Simulation summary

Within PBE+D3(BJ), Mo-site Fe in WMoS₃Se in P3m1 (on 1 of 4 sublattice sites) is found to have a net spin magnetic moment per cell of 2.005 μ_B and a maximum atom-resolved spin moment of 1.734 μ_B.
Within SevenNet-l3i5 (machine-learned potential), neutral P on the Co site in CaCo₂P₂ in I4/mmm (25 atoms per supercell, pure elements as reference) is found to have an E_form of 2.08 eV.
In₂Ga₂SSe₃ in P3m1 was studied in r2SCAN+D3(BJ) (remark: doubtful: it includes the strain energy of another functional's geometry), where its formation energy from the elements equals -0.67 eV/atom.
Within LDA, AlIn₂GaAs₃P in Cm (remark: doubtful: it includes the strain energy of another functional's geometry) is found to have a mixing enthalpy with respect to P4̄2m AlIn₂GaAs₄ and P4̄2m AlIn₂GaP₄ of 4.182 meV per atom.
Within r²SCAN, P substituting for N (next to 2 Nb and 4 Ta) in Nb2TaCN2 in I4mm (1 in 10) is found to have a density of states within about 0.4 eV of the Fermi energy of 0.367 states/eV per atom.
In the lab, PbS0.5Se0.5 (alloy, Fm-3m) shows a band gap of 0.33 eV (300 K). Pb₂SSe in P2/m was studied in GGA-PBE, where its calculated widest band gap in the vicinity of the Fermi level equals 0.242 eV and its calculated HOMO-LUMO gap equals 0.242 eV.
The (001) surface plane of CsGaS₂-mC16 (film thickness 11.0 Å) was studied in revPBE+D3(BJ) (remark: doubtful: it includes the strain energy of another functional's geometry), where its surface energy equals 0.55 J/m2.
Within GGA-PBE, Pt₅Au₃ in I4/mmm is found to have a density of states within about 0.4 eV of the Fermi energy of 0.934 states/eV per atom.
AuFeTe₂ in P3̄m1 was studied in GGA-PBEsol (remark: doubtful), where its volume per atom equals 20.5 Å3/atom.
Zn₇InS₈ in P3m1 (dopant pair: middle) was studied in GGA-PBE (remark: doubtful: it includes the strain energy of another functional's geometry), where its pair interaction energy (negative = attractive) equals -0.177 eV.
Within GGA-PBE, GaAl4P5 in I-4 is found to have a harmonic mean of the directional hole effective masses of 0.320 m₀, an isotropic shear modulus μ (Hill approximation) of 47.84 GPa, a VRH-averaged elastic modulus E of 120.0 GPa, an elastic stiffness c11 of 135.7 GPa and an elastic stiffness c12 of 49.30 GPa.
The (100) surface plane of MgZnF₄ in P4̄2₁m (film thickness 4.7 Å) was studied in GGA-PBE, where its average nearest-neighbor distance equals 1.954 Å, its distance between the top and bottom atomic planes of the slab equals 4.348 Å and its min. internuclear distance equals 1.935 Å.
In-site Pb in InGaSSe in R3m (on 1 of 7 sublattice sites) was studied in MACE-MPA-0+D3(BJ) (machine-learned potential), where its ΔE_sub equals 1.00 eV.
MgCd2ZnTe2S2 in P1 was studied in GGA-PBEsol, where its volume per atom equals 27.1 Å3/atom.
The (010) surface plane of Sr2PbO4-type Cd₂SnO₄ (film thickness 14.9 Å) was studied in SevenNet-0 (machine-learned potential), where its surface energy equals 0.75 J/m2.
Within GGA-PBEsol, the (010) surface plane of Ti₂TaMo₃ in Cmmm (film thickness 9.2 Å) is found to have a density of states within about 0.2 eV of the Fermi energy of 1.057 states/eV per atom.
A (111) film of Be2B (about 11 Å thick) was studied in GGA-PBE, where its work function equals 4.52 eV.
In-site Ga in ScInO₃ in R3c (on 1 of 8 sublattice sites) was studied in GGA-PBEsol, where its lattice parameter along the a axis equals 5.380 Å, its unit-cell parameter c equals 14.38 Å, its average distance from the impurity site to the 6 nearest atoms equals 2.061 Å and its change in average atomic volume equals -1.478 %.
In the lab, InGaO3 (β-Ga2O3 type, C2/m) shows a band gap of 3.3 eV (approximate). InGaO₃ in R3̄ was studied in HSE06@PBE, where its calculated lowest direct bandgap equals 3.480 eV.
Within non-SCC DFTB (tight binding), CSi₂ in Imma (remark: doubtful: it relaxed to a cell whose proportions differ from the given one's by over 8%) is found to have a volume per atom of 15.4 Å3/atom.
Within GGA-PBEsol, the (100) surface plane of AuPb₂Sn₂ in Aea2 (film thickness 10.4 Å) is found to have a surface energy of 0.64 J/m2.
Within HSE03, a two-dimensional crystal of Hf₃S₄Se₂ (remark: doubtful) is found to have an ionization energy of 6.33 eV.
AlIn₃ in I4/mmm was studied in GGA-PBE, where its D_calc equals 6.162 g/cm3, its average nearest-neighbor distance equals 3.248 Å, its lattice parameter along the a axis equals 4.756 Å, its unit-cell parameter c equals 8.849 Å, its average bond length from In to its 12 closest atoms equals 3.286 Å and its average bond length from Al to its 12 closest atoms equals 3.286 Å.
Within LDA, a two-dimensional crystal of TaSnS₂Se₂ in Pm (2L) is found to have a density of states within about 0.2 eV of the Fermi energy of 0.410 states/eV per atom.